Calculated properties

* Lu4Te3S3 (space group Pm): DFT-r2SCAN mean atomic volume 29.0 Å³/atom
* MgAgSn (space group P63/mmc): rev-vdW-DF2 mean atomic volume 22.2 Å³/atom
* AuGaO2 (space group R-3m), at 15 GPa: MACE-MPA-0 (machine-learned potential) mean atomic volume 11.5 Å³/atom
* ZrSn2GeO8 (space group I-4): DFT-PBEsol mean atomic volume 10.9 Å³/atom
* aluminum nitride (space group R3m): DFT (LDA) mean atomic volume 10.2 Å³/atom [lab value: AlN (P63mc): volume = 10.43 Å³/atom (diffraction)]
* BaIr2Cu (space group R3m): r2SCAN+SOC mean atomic volume 22.8 Å³/atom
* Cu2Si (space group Immm): N12 mean atomic volume 12.1 Å³/atom
* Ti6PdPt (space group Pm-3): DFT-PBEsol mean atomic volume 15.5 Å³/atom
* Cu5Si (space group P-62m), -3% uniaxial strain along [11-20]: optB88-vdW mean atomic volume 12.0 Å³/atom
* ordered Mg0.75Cd0.25O (space group Cmmm): PET-OMat-S (machine-learned potential) mean atomic volume 10.8 Å³/atom
* SrPtSi3 (space group I4mm): DFT-r2SCAN mean atomic volume 18.5 Å³/atom
* ZnSc2HfO6 (space group R-3): TM mean atomic volume 12.2 Å³/atom